PBEsol run on Ge3N4 (space group P31c) finished: calculated Eg^dir = 1.960 eV
HSEsol run on Ba2ZrTiO6 (space group P4/mmm, tetragonal), -3% uniaxial strain along [110], other dimensions held finished: calculated Eg^dir = 3.835 eV
GLLB-SC run on Zr3Ge3N8 (space group C2, monoclinic), +1% biaxial strain in the (100) plane finished: calculated Eg^dir = 3.401 eV
LDA run on MgZnO2 (space group Pmn2_1, orthorhombic) finished: calculated Eg^dir = 2.024 eV; vs experimental value: MgZnO2 (alloy, P63mc): band gap 4.5 eV (film)
PBE run on Lu2Si2O7 (space group C2/m), +1% biaxial strain in the (001) plane finished: calculated Eg^dir = 4.748 eV; vs experimental value: unstrained Lu2Si2O7 (C2/m): optical gap 7.15 eV (10 K, exciton peak in synchrotron VUV luminescence excitation)
GW (G0W0 from PBE) run on Be4SeTe3 (space group P-4m2) finished: calculated Eg^dir = 2.778 eV
PBE0@PBE run on Ga3AlAs4 (space group P3m1, trigonal), +1.5% biaxial strain in the (0001) plane, other dimensions held finished: calculated Eg^dir = 1.823 eV; vs experimental value: Ga0.75Al0.25As (alloy, F-43m): band gap 1.81 eV (film, 300 K, direct, reflectivity)
PBE run on WGeO4 (space group P2_13, cubic) finished: calculated Eg^dir = 3.865 eV
HSE06@PBE run on aluminum niobate (space group P-42_1m, tetragonal) finished: calculated Eg^dir = 4.990 eV
GFN1-xTB (tight binding) run on 21R-silicon carbide, +1% biaxial strain in the (11-20) plane finished: calculated Eg^dir = 2.899 eV; vs experimental value: unstrained SiC (3C, F-43m): smallest direct gap 6.0 eV (298 K)
PBEsol run on SnSi3Ge4 (space group Amm2, orthorhombic), +2.4% biaxial strain in the (001) plane (remark: doubtful: the gap is so narrow that the bands may be crossed or inverted) finished: calculated Eg^dir = 0.040 eV
PBE0@PBE run on Cs2NaLuCl6 double perovskite (space group Fm-3m, cubic) finished: calculated Eg^dir = 7.404 eV